DFT results

When the (110) face of ZnAl in P4/mmm (7.9 Å thick layer) is calculated with r²SCAN, the nearest-neighbor distance averaged over all atoms is 2.767 Å, the height difference between the highest and lowest nuclei in the film is 6.073 Å and the separation of the closest pair of atoms is 2.757 Å.
When Pd₂TeSeO₆ in Cm is calculated with rVV10, the cell volume per atom is 15.1 A^3/atom.
We ran SevenNet-l3i5 (machine-learned potential) on Ru6Al5P in Immm and found that its frequency of the lowest Γ-point optical mode (negative values denote imaginary frequencies) is 66.25 1/cm.
When the (110) face of Y₂AgSe in Cmcm (11.7 Å thick layer) is calculated with PBEsol, the workfunction is 2.93 eV.
When a nanosheet of Hf₂VS₄Te₂ in C2/m (number of layers: 1) is calculated with BEEF-vdW, the near-E_F spin polarization is 81.61 % and the largest local magnetic moment (spin contribution) is 1.530 μ_B.
When a neutral vacancy on the Au sublattice (V_Au) in ZrAuInSn in Pmmm (32-atom cell, chemical potentials of the pure elements) is calculated with OFR2 (remark: doubtful: it includes the strain energy of another functional's geometry), the ΔE_f is 0.92 eV.
We ran PBEsol on a neutral vacancy on the Fe sublattice (V_Fe) (14-fold site) in Ti₃Fe₄Ga in P4/mmm (supercell of 32 atoms) and found that its mean outward relaxation of the nearest neighbours around the defect is -0.009 Å and its maximum host-atom displacement is 0.044 Å.
When the (100) surface of HgZnSeTe in Pmn21 (6.4 Å film) is calculated with LDA, the surface energy σ is 0.33 J m⁻².
We ran PBEsol on a neutral P-on-Al antisite in Ba2AlSiP in P-1 (30-atom cell, from the pure elements) and found that its ΔE_f is -0.14 eV.
When HfMoSi₄ in P4/mmm is calculated with HSE06, the DOS near E_F (about ±0.2 eV) is 0.204 states/eV per atom.
We ran PET-OMat-S (machine-learned potential) on a neutral interstitial H atom (Hᵢ) in Ba₃As₂P in P-62m (36-atom cell, chemical potentials of the pure elements) and found that its ΔE_f is 0.23 eV.
When In₄GaAs₅ in I-4m2 is calculated with PBEsol, the cell volume per atom is 27.0 A^3/atom.
We ran PET-MAD-S 1.6 (machine-learned potential) on a neutral Nb vacancy in Ta3Nb2VC6 in C2/m (36-atom cell, from the pure elements) and found that its ΔE_f is 4.08 eV.
We ran PBEsol on the (010) face of Cs₂HfCl₄Br₂ in C2/m (14.7 Å thick layer) and found that its VBM depth below vacuum is 6.61 eV.
When ZrMoSi in Pnma is calculated with OFR2 (remark: doubtful: it includes the strain energy of another functional's geometry), the ΔE_f is -0.73 eV atom⁻¹.
We ran r²SCAN+D4 on a neutral Fr interstitial in Fr4AuCl3 in Cmmm (32-atom cell) (remark: doubtful) and found that its total spin magnetic moment of the cell is 0.500 μ_B and its largest local magnetic moment (spin contribution) is 0.032 μ_B.
We ran HSE06 on Mg₆CdZnO₈ in Cmmm and found that its calculated largest E_g near the Fermi energy is 3.524 eV and its calculated HOMO-LUMO energy gap ΔE_HL is 3.524 eV.
When a Bi-on-Sb substitution (Bi_Sb) in MnSb₂O₆ in P-31m (16.7% Bi doping) is calculated with HSE06, the calculated largest E_g near the Fermi energy is 2.010 eV, the calculated HOMO-LUMO energy gap ΔE_HL is 2.010 eV, the total spin magnetic moment of the cell is 15 μ_B and the largest local magnetic moment (spin contribution) is 4.533 μ_B. Measurements on MnSb2O6 (P321) find a band gap of 1.78 eV (nanostructure, photoacoustic spectroscopy).
We ran HSE06 on a Zn-on-Cd substitution (Zn_Cd) (site 3 of 3) in MgCd₆Te₇ in Cm (1/12 substitution) and found that its energy of substitution is 0.04 eV.
We ran rVV10 on the (100) surface of TiSi in Cmmm (5.4 Å film) and found that its surface energy σ is 1.75 J m⁻².
When CsAlSe2 in Ama2 is calculated with r²SCAN, the cell volume per atom is 38.8 A^3/atom.
We ran PBEsol+SOC on LiMgPdSn-type TiFeCoSn and found that its DOS near E_F (about ±0.2 eV) is 0.571 states/eV per atom, its largest local magnetic moment (spin contribution) is 0.800 μ_B and its magnitude of the largest atomic orbital magnetic moment is 0.017 μ_B.
When In₃Ga₂P₃Sb₂ in Cm is calculated with LDA, the calculated HOMO-LUMO energy gap ΔE_HL is 0.000 eV.
When TaAu4 in C2/m is calculated with HISS, the DOS near E_F (about ±0.4 eV) is 0.473 states/eV per atom.
When an In-on-Ge substitution (In_Ge) in Mn₂PtGe in P4/mmm (1/8 substitution) is calculated with optPBE-vdW (remark: doubtful: it includes the strain energy of another functional's geometry), the energy of substitution is 0.43 eV.
When Sc₅Sb₃PSe in Cm is calculated with r²SCAN, the D_calc is 5.014 g cm⁻³, the nearest-neighbor distance averaged over all atoms is 2.749 Å, the lattice parameter a is 12.66 Å, the b-axis lattice constant is 5.727 Å, the lattice parameter c is 8.992 Å and the β angle of the conventional unit cell is 134.7 degrees.
We ran PBEsol on In₆N₃PAs₂ in P31m and found that its cell volume per atom is 20.9 A^3/atom.
When the (11-20) face of MgYPt₄Al₂ in R-3m (6.4 Å thick layer) is calculated with r²SCAN, the surface energy σ is 1.45 J m⁻².
We ran r²SCAN on Au₂In in I4/mcm and found that its cell volume per atom is 20.8 A^3/atom.
We ran MACE-MPA-0 (machine-learned potential) on AuSnBi in R3 and found that its cell volume per atom is 27.7 A^3/atom.
When a neutral vacancy on the Se sublattice (v_Se) (next to 1 Cr, 2 Ti and 1 V) in CrTiVSe₄ in P1 (supercell of 35 atoms) is calculated with r²SCAN, the mean outward relaxation of the nearest neighbours around the defect is 0.163 Å and the maximum host-atom displacement is 0.278 Å.
When a P-on-Te substitution (P_Te) in V₃Te₂ in I4/mmm (1/10 substitution) is calculated with rev-vdW-DF2, the DOS near E_F (about ±0.4 eV) is 0.763 states/eV per atom.